DFT results

## B20 RuSi, (001) facet, d$_{slab}$ = 11.7 Å
HSEsol results
remark: doubtful: the k-mesh, or the interpolation on it, may be too coarse
electron work function: 4.93 eV

## CoAuGeSi in Pmn2$_1$, No. 31, (100) facet, d$_{slab}$ = 5.4 Å
DFT-PBEsol results
electron work function: 4.60 eV

## B1 NbC, (001) facet, d$_{slab}$ = 6.7 Å
PW91 results
electron work function: 3.56 eV
expt.: NbC (Fm-3m): work function 3.8 eV

## FeB, film with its surfaces parallel to the (001) planes, about 7 Å thick, with gallium in place of the outermost boron
DFT-PBE results
electron work function: 4.22 eV

## CeSn$_3$, film with its surfaces parallel to the (111) planes, about 8 Å thick, with yttrium in place of the outermost cerium
DFT-PBE results
electron work function: 3.95 eV

## Pt2GeSi in Pmma, (100) surface, 7.4 Å film
rev-vdW-DF2 results
remark: doubtful
electron work function: 5.16 eV

## Ag in Fm-3m, (111) surface, 12.0 Å film
PBE+D3(BJ) results
electron work function: 4.44 eV
expt.: work function 4.46 eV ((111) face)

## rock-salt HfN in Fm-3m, (110) surface, 6.4 Å film
DFT-PBE results
electron work function: 3.41 eV
expt.: HfN (Fm-3m): work function 3.7 eV